DFT results

When Br2Te2Zr (space group C2/m) is calculated with r2SCAN+rVV10, the largest principal effective mass of holes is 15.82 mₑ, the splitting between the top two valence bands at the VBM is 0.81 eV, the closest approach in energy of the next band to the lowest conduction band in the vicinity of the CBM is 0.53 eV, the minimum VB1–VB2 splitting over states near the VBM is 0.59 eV, the average effective mass of the heavier carrier is 0.92 mₑ and the electron vs. hole anisotropy contrast is 24.8.
When Se4SiZn2 (space group I-4) is calculated with r²SCAN, the ρ_calc is 4.84 g/cm3, the energy relative to competing phases is 25 meV per atom and the crystal binding energy relative to isolated atoms is 3.22 eV per atom.
When intermetallic Li3LaBi2 (space group P-3m1) is calculated with r2SCAN+rVV10, the cell volume per atom is 24.2 A^3/atom. In experiments on Li3LaBi2 (P-3m1), the volume is 24.06 Å³/atom (200 K, diffraction).
We ran r2SCAN+rVV10 on Ag3AuSe2 (space group I4132) and found that its lowest Γ-point optical vibrational wavenumber is 30 cm^-1 and its ω_max(Γ) with LO–TO splitting is 213 cm^-1.
We ran r2SCAN with spin-orbit coupling on Rb4HfBi2S (space group Pm) and found that its Rashba parameter at the VBM (r2SCAN) is 1.10 eV Å and its valley splitting at the valence band maximum (r2SCAN) is 0.000 meV.
When intermetallic Li3IrAl2 (space group P-3m1) is calculated with r²SCAN, the ρ_calc is 4.97 g/cm3, the energy relative to competing phases is 21 meV per atom, the crystal binding energy relative to isolated atoms is 3.67 eV per atom and the DOS at the Fermi level is 0.42 per eV per atom.
We ran r2SCAN+rVV10 on RbPo2 (space group I4/mmm) and found that its computed energy gap is 0.00 eV.
We ran r2SCAN+D4 on MoS3SeW (space group P3m1) and found that its minimum VB1–VB2 splitting over states near the VBM is 0.46 eV, its smallest principal effective mass of holes is 0.91 mₑ, its largest principal effective mass of holes is 1.20 mₑ, its splitting between the top two valence bands at the VBM is 0.75 eV and its avg. intralayer electron eff. mass is 0.37 mₑ.
We ran r2SCAN+rVV10 on F2MoO4Pb2 (space group Aea2) and found that its computed energy gap is 2.72 eV.
We ran GGA-PBE on the magnesium palladium gold hydride Mg3Pd2AuH3 (space group Pmmm) and found that its cell volume per atom is 12.6 A^3/atom.
We ran r²SCAN on intermetallic HgSn5 (space group P6/mmm) and found that its cell volume per atom is 26.9 A^3/atom.
When LiSTe2Zr2 (space group R-3m) is calculated with HSE, the magnetization M is 0.00 μ_B/atom.
When C3Ge2Si (space group Cmc21) (gap: HSE06, wavelength: 589, thickness: 500) is calculated with r2SCAN with independent particles and HSE06's gap, where absorption reaches 1 per μm, the optical absorption edge taken at α = 1 μm⁻¹ is 4.70 eV.
We ran r²SCAN on intermetallic LiSn (space group P213) and found that its cell volume per atom is 21.1 A^3/atom. When LiSn (P2/m) is measured, the volume is 20.53 Å³/atom (diffraction).
We ran r²SCAN on 2H-LiNbSe2 (space group P63/mmc) and found that its ρ_calc is 5.87 g/cm3, its energy relative to competing phases is -28 meV per atom and its crystal binding energy relative to isolated atoms is 4.51 eV per atom.
We ran DD-r2SCANH with spin-orbit coupling on LuO4Sb (space group P2/c) and found that its computed energy gap is 5.54 eV.